Computed values

ordered Cd0.75Hg0.25Te (Fmm2), +1.5% uniaxial strain along [110], other dimensions held | GW (G₀W₀@r2SCAN) | calculated electronic band gap: 1.06 eV; vs expt.: Cd0.75Hg0.25Te (alloy, F-43m): optical gap 1.15 eV (film, electrodeposited as x = 0.72, annealed at 300 C with Hg loss, optical absorption)
Mg2ScPd9 (R-3m), at 16 GPa | DFT-r2SCAN | calculated electronic band gap: 0.00 eV
ZnTiO3 (I4/mcm) | WC | calculated electronic band gap: 1.57 eV; vs expt.: ZnTiO3 (R-3): band gap 3.1 eV
Y2SiMoO8 (I-4) | DFT-HSE06 | calculated electronic band gap: 3.85 eV
MnReB8 (P2/m), on the lattice of MnFeB8 | HSEsol | calculated electronic band gap: 0.00 eV
LaY2O4 (Cmcm), +1.5% biaxial strain in the (001) plane, other dimensions held | DFT-PBEsol | calculated electronic band gap: 0.00 eV
Mg2Sc2Ta (I4/mmm) | DFT-PBEsol | calculated electronic band gap: 0.00 eV
Rh2Co8Ni (C2/m) | DFT-PBEsol | calculated electronic band gap: 0.00 eV
Rb5AgO2Se (P4/mmm), on the lattice of Rb5AgO2Te | GW (G₀W₀@PBE) | calculated electronic band gap: 2.43 eV
C6H5NO3 (P2_1/m), at 1 GPa | DFT (LDA) | calculated electronic band gap: 2.61 eV
Li5PO5 (C2/m) | DFT-HSE06 | calculated electronic band gap: 5.71 eV
ordered Zr0.5Ti0.5S (Pmma) | DFT-HSE06 | calculated electronic band gap: 0.00 eV
ordered SnS0.5Se1.5 (Cm) | QSGW | calculated electronic band gap: 3.28 eV
Hf3Sn (Pm-3m) | HSE12 | calculated electronic band gap: 0.00 eV
ordered AlP0.4As0.2Sb0.4 (R3m) | DFT-r2SCAN | calculated electronic band gap: 0.48 eV
WCo3Si5 (I-4m2), +1.6% biaxial strain in the (001) plane, other dimensions held | MS-B86bl | calculated electronic band gap: 0.00 eV
Co2BiAsS2 (P2_1) | DFT-PBEsol | calculated electronic band gap: 0.20 eV
HRhS2 (Pmn21) | r2SCAN+D3(BJ) | calculated electronic band gap: 0.55 eV
NbPt (P2/m), on the lattice of NbRh | SCAN | calculated electronic band gap: 0.00 eV; vs expt.: unstrained NbPt (phase not stated): band gap 0 eV (a metal, no gap)
silicon diselenide (P2_1/c) | DFT-HSE06 | calculated electronic band gap: 3.14 eV; vs expt.: SiSe2 (phase not stated): band gap 2.4 eV
ordered MgSi0.25Ge0.75P0.5As1.5 (P1) | HSEsol | calculated electronic band gap: 1.82 eV
Ag2MgSiO4 (I-4), at 8 GPa | DFT-HSE06 | calculated electronic band gap: 2.41 eV
ordered GaP0.5As0.5 (Cm), +2% biaxial strain in the (010) plane | HISS | calculated electronic band gap: 1.99 eV; vs expt.: unstrained GaP0.5As0.5 (alloy, F-43m): band gap 2.0 eV (300 K)
KGdO2 (R-3m) | DFT-HSE06 | calculated electronic band gap: 5.01 eV